1. ScInO₃ (R32, #155): DFT-PBEsol volume 12.3 Å³/atom
2. NiCu6 (C2/m): EAM (force field) volume 11.8 Å³/atom
3. BeZn₅O₆ (P31m, #157): DFT-PBE volume 11.3 Å³/atom
4. GeSiO4 (P21): PET-OMat-S (machine-learned potential) volume 15.5 Å³/atom
5. NiBNBi (P4/nmm, #129): DFT (LDA) volume 12.7 Å³/atom
6. Sb₂Te₃ (Pnma, #62): PBE+D3(BJ) volume 31.7 Å³/atom [experiment: Sb2Te3 (R-3m): volume 31.97 Å³/atom (302 K, diffraction)]
7. SrCaMo₂O₈ (I4̄, #82): SevenNet-l3i5 (machine-learned potential) volume 14.5 Å³/atom
8. beta-LiPb (Pm3̄m, #221): DFT-PBEsol volume 21.6 Å³/atom [experiment: volume 21.84 Å³/atom (diffraction)]